DFT results

1T-hafnium ditelluride was studied in HSE06+D3(BJ) (remark: doubtful: it includes the strain energy of another functional's geometry), where its formation enthalpy equals -0.93 eV per atom. Within PBEsol, orthorhombic AuCsSeS (#26) (2 + 2 superlattice) is found to have a formation enthalpy of -0.61 eV per atom. Within LDA, cubic ZnIrTiMg (#216) is found to have a ν_VRH of 0.350, a speed of sound (longitudinal, polycrystalline) of 4.916 km/s, a vt (polycrystal) of 2.359 km/s and a ΘD (elastic) of 324.2 K. Within r2SCAN, orthorhombic BiHfSb (#28) (2 + 2 superlattice) is found to have a cell volume per atom of 25.7 Å^3/atom. Within PET-OMat-S (machine-learned potential), SmInSe2 (R-3m) is found to have a Voigt–Reuss–Hill shear modulus of 21.44 GPa, a VRH-averaged elastic modulus E of 53.55 GPa, an elastic constant C11 of 64.80 GPa, an elastic constant C12 of 17.13 GPa, an elastic constant C13 of 23.07 GPa and an elastic constant C33 of 63.63 GPa. Within HSE06, hexagonal aluminum monotelluride (#194) is found to have a computed VBM–CBM gap of 0.00 eV. Within WC, NiSnBi2 (P3m1) is found to have a computed VBM–CBM gap of 0.00 eV. Within PET-MAD-S 1.6 (machine-learned potential), cubic Sc2B (#227) is found to have a cell volume per atom of 20.2 Å^3/atom. SrCaAg2AsP (P-3m1) (2 + 2 superlattice) was studied in AM05, where its cell volume per atom equals 22.2 Å^3/atom. Within r2SCAN, LuScNAs (P2/m) (1 + 1 superlattice) is found to have an avg. distance from Sc to its 3 NNs of 2.429 angstrom and an avg. distance from Lu to its 3 NNs of 2.393 angstrom. Within HSE06, rhombohedral CaNaCl3 (#161) is found to have a computed VBM–CBM gap of 6.88 eV. NaTaO3 (R3c) was studied in WC (remark: doubtful: it includes the strain energy of another functional's geometry), where its formation enthalpy equals -2.78 eV per atom. When NaTaO3 (orthorhombic perovskite, Pnma) is measured, the formation enthalpy is -2.856 eV/atom (powder, 298 K, oxide melt solution calorimetry with thermochemical cycle).